HSE06 predicts that Rh2TiHfBa2As4 [C222] (on the lattice of Ba2HfTiRh2P4) has a density of states within about 0.2 eV of the Fermi level of 0.313 states/eV per atom.

PBEsol predicts that Co3Si2 [R-3m] (on the lattice of Co3Ge2) (remark: without LO-TO splitting) has a top optical phonon of 434 cm-1.

HSE06+D3 gives InS [R-3m] (+1.5% shear strain between [11-20] and [0001]) a calculated smallest direct gap of 1.742 eV, an energy relative to the unstrained cell of 0.097 meV/atom and a shear stress of 0.084 GPa. In the lab, unstrained InS (orthorhombic, Pnnm) shows a smallest direct gap of 2.58 eV (single crystal, 10 K, optical absorption).

HSE06 gives Zn2CdS2Se [C222] (+0.5% biaxial strain in the (001) plane) a lowest optical phonon at the zone centre (negative if imaginary) of 34.32 cm⁻¹.

LDA predicts that CuSrGe [P-6m2] has a volume of 21.8 Å³/atom.

HSE06 predicts that CdCuNaS2 [P3m1] has a calculated band gap of 1.23 eV.

HSE06 predicts that Mn2PtPd [P4/mmm] (remark: not the ground state) has an energy of formation of -0.74 eV/atom.

PET-OMAD-S (machine-learned potential) gives Zn2ZrAg [Amm2] a volume of 16.5 Å³/atom.

MACE-MPA-0 (machine-learned potential) predicts that NbPd4 [I4/m] has a lowest optical phonon at the zone centre (negative if imaginary) of 116.9 cm⁻¹.

LDA gives PtCl2Br2 [P2/m] a volume of 22.3 Å³/atom.

AFQMC gives CsHO [Cmc2_1] a cohesive energy of 3.407 eV/atom.

vdW-DF2 gives InPd3 [Pm-3m] a volume of 18.2 Å³/atom.

HSE06 gives CaCdZn2S4 [Amm2] (+0.75% uniaxial strain along [100]) a calculated smallest direct gap of 2.808 eV.

r2SCAN+D3(BJ)-ATM predicts that CuBO2 [I-42d] has a volume of 8.0 Å³/atom.

PBEsol predicts that PbPt5 [Cmmm] has a density of states within about 0.2 eV of the Fermi level of 0.946 states/eV per atom, a shear modulus (Hill average) of 43.17 GPa, a Young's modulus (Hill average) of 121.7 GPa, a Poisson's ratio (Hill average) of 0.410, a longitudinal speed of sound in a polycrystal of 3.741 km/s and a transverse speed of sound in a polycrystal of 1.463 km/s.

PBEsol gives Al6Ga3ZrHf2 [Fmmm] (at 2 GPa) a density of states within about 0.4 eV of the Fermi level of 0.310 states/eV per atom.

HSE06 predicts that ZrAu2CuZn2 [C2/m] has a volume of 16.7 Å³/atom.

PBEsol predicts that ZrZn6O8 [Fm-3m] (remark: without LO-TO splitting) has a top optical phonon of 622 cm-1.

PBEsol gives GaN (-1.2% uniaxial strain along [1-100]) (remark: without LO-TO splitting) a top optical phonon of 681 cm-1. In the lab, unstrained GaN (P63mc) shows a highest zone-centre phonon of 692 cm⁻¹ (300 K, inelastic x-ray scattering).

PBEsol predicts that BiBa4SbO8 [Cmmm] (remark: without LO-TO splitting) has a top optical phonon of 674 cm-1.

rMS-RPBEl predicts that FeCoScGe2 [I-4m2] (-0.75% biaxial strain in the (001) plane) has a calculated band gap of 0.00 eV.

LDA predicts that PtO2 [Pa-3] has a calculated band gap of 0.00 eV. Experimentally, PtO2 (P-3m1) has a band gap of 1.3 eV (film, optical).

PET-OMat-S (machine-learned potential) gives NbLiSO6 [R3] a bulk modulus of 148 GPa.

rMS-RPBEl gives ZrRb2Cl2I4 [C2/m] (+1% biaxial strain in the (001) plane) a calculated band gap of 2.32 eV.